Simulation summary

With DFT-PBEsol, we obtain for NaLiO in F-43m a volume per atom of 11.5 Å3/atom.
Calculations on CdZn2Te3 in I-4m2 with Stillinger-Weber (force field) yield a volume per atom of 30.2 Å3/atom.
Calculations on NaMg5 in P-62m with DFT-PBEsol yield a volume per atom of 23.8 Å3/atom.
When unstrained NbN (P63/mmc) is measured, the volume is 10.55 Å³/atom (diffraction). Calculations on delta′-NbN in P63/mmc (-1% biaxial strain in the (0001) plane) with PET-MAD-S 1.6 (machine-learned potential) yield a volume per atom of 10.5 Å3/atom.
With DFT (r2SCAN), we obtain for Ti2CSn MAX phase (-1% [0001] uniaxial strain) a volume per atom of 14.8 Å3/atom.
With PET-MAD-S 1.6 (machine-learned potential), we obtain for L11 PtCu in R-3m (ε_biax = +1% in the (0001) plane) a volume per atom of 13.8 Å3/atom.
Experimentally, NiAs (P63/mmc) at ambient pressure has a volume of 14.07 Å³/atom (diffraction). Calculations on nickeline (NiAs) in P63/mmc (at 8 GPa) with DFT (LDA) yield a volume per atom of 13.0 Å3/atom.
Experimentally, MoB (I41/amd) has a volume of 10.23 Å³/atom (diffraction). Calculations on tetragonal MoB in I41/amd with DFT-PBE yield a volume per atom of 10.4 Å3/atom.
When unstrained NiB (Cmcm) is measured, the volume is 8.02 Å³/atom (diffraction). Calculations on NiB in Cmcm (+3% biaxial strain in the (001) plane) with rev-vdW-DF2 yield a volume per atom of 8.3 Å3/atom.
Calculations on HfZrTi2N4 in I-4m2 with PET-MAD-S 1.6 (machine-learned potential) yield a volume per atom of 10.8 Å3/atom.
When ScS (Fm-3m) is measured, the volume is 17.23 Å³/atom (diffraction). Calculations on B1 ScS with PET-MAD-S 1.6 (machine-learned potential) yield a volume per atom of 17.7 Å3/atom.
With DFT (r2SCAN), we obtain for tetragonal Ge2SiC in P-4m2 (-3% [001] uniaxial strain) a volume per atom of 16.2 Å3/atom.